Calculated properties

[HSE06@PBE] bismuth oxyselenide (Bi2O2Se) (I4/mmm, #139), (1 0 1) face, 11.1 Å thick film: E_vac − E_VBM = 5.11 eV; vs expt.: Bi2O2Se (I4/mmm): ionisation energy = 5.1 eV (n-type, valence band level)
[RPBE] SiSn (F-43m), (110) surface, 10.7 Å film, hydrogen-capped: E_vac − E_VBM = 4.42 eV
[PBE+D3(BJ)] hexagonal zinc(II) sulfide, (11-20) face, 5.7 Å thick film: E_vac − E_VBM = 6.24 eV; vs expt.: ZnS (phase not stated): ionisation energy = 7.5 eV (photothreshold)
[LAK] rutile germanium oxide, (1 0 0) face, 9.0 Å thick film: E_vac − E_VBM = 8.99 eV
[HSE06@PBE] indium monobromide (InBr) (Cmcm, #63), freestanding sheet, layer count 2: E_vac − E_VBM = 4.74 eV
[GGA-PBEsol] NaSc2AgO4 (C2/m, #12), (0 1 0) face, 6.4 Å thick film: E_vac − E_VBM = 4.79 eV
[r2SCAN+rVV10] ordered AlAs0.5Sb0.5 (R3m, #160), (11-20) face, 10.5 Å thick film: E_vac − E_VBM = 5.24 eV
[r2SCAN+rVV10] gallium(II) selenide (GaSe) (P-6m2, #187), freestanding sheet, 1-layer slab: E_vac − E_VBM = 6.15 eV; vs expt.: GaSe (P-6m2): ionisation energy = 5.4 eV (ultraviolet photoemission in ultrahigh vacuum)
[r²SCAN] InTe, sheet: E_vac − E_VBM = 5.69 eV
[GGA-PBEsol] rock-salt BaTe (Fm-3m), (110) surface, 4.9 Å film: E_vac − E_VBM = 4.44 eV; vs expt.: BaTe (cubic, Fm-3m): ionisation energy = 4.8 eV (298 K, photoelectric threshold)
[GGA-PBE] tantalum(V) oxide (Ta2O5) (Cmmm, #65), (0 1 0) face, 13.0 Å thick film: E_vac − E_VBM = 5.57 eV
[GGA-PBEsol] ordered In0.5Ga0.5N, (11-20)-oriented film, slab thickness of about 8 Å, indexed in the ordered cell, In atoms nearest the surface replaced with Al: E_vac − E_VBM = 5.57 eV